Computed values

According to r²SCAN, In3AsSb2 (Imm2, orthorhombic) has an atomic volume of 33 A^3/atom.

At the MACE-MPA-0 (machine-learned potential) level, Ga2Al2As3P (Pm) shows an atomic volume of 23 A^3/atom.

At the r²SCAN level, Si2GeO6 (C222, orthorhombic) shows an atomic volume of 14 A^3/atom.

At the GGA-PBEsol level, Hf2TiC3 (Immm, orthorhombic) shows an atomic volume of 12 A^3/atom.

Measurements on Al (Fm-3m) find a volume of 16.60 Å³/atom (diffraction). At the RPBE level, aluminum shows an atomic volume of 17 A^3/atom.

When HfPtSi (Pnma) is measured, the volume is 15.91 Å³/atom (diffraction). At the GGA-PBE level, HfPtSi (Pnma, orthorhombic) shows an atomic volume of 16 A^3/atom.

According to MACE-MPA-0+D3(BJ) (machine-learned potential), In2Al2N3P (Cm, monoclinic) has an atomic volume of 15 A^3/atom.

According to Stillinger-Weber (force field), ordered Cd0.5Hg0.5S0.5Te0.5 (P3m1, trigonal) has an atomic volume of 29 A^3/atom.